N12 gives LaYRh2 (space group Pm) a volume of 21.8 Å³/atom. PBEsol gives CuHf2As3 (space group P-4m2) a volume of 17.5 Å³/atom. r2SCAN gives LaYPt2 (space group Amm2) a volume of 23.7 Å³/atom. TM predicts that the Zn-Ti-Ir-Ga compound ZnTiIrGa (space group F4̄3m, #216) has a volume of 14.2 Å³/atom. PBEsol gives Fr4Na4Te3Se (space group I4mm) (+1% uniaxial strain along [110]) a volume of 38.7 Å³/atom. optB86b-vdW gives Re1 S3 Ta1 Te1 (space group P3m1, #156) a volume of 20.5 Å³/atom. r²SCAN-L predicts that V2Sn (space group I4/mmm) (at 6 GPa) has a volume of 15.2 Å³/atom. revPBE0 gives cubic germanium monotelluride (space group Fm3̄m, #225) a volume of 26.7 Å³/atom. As measured, it has a volume of 27.16 Å³/atom (diffraction).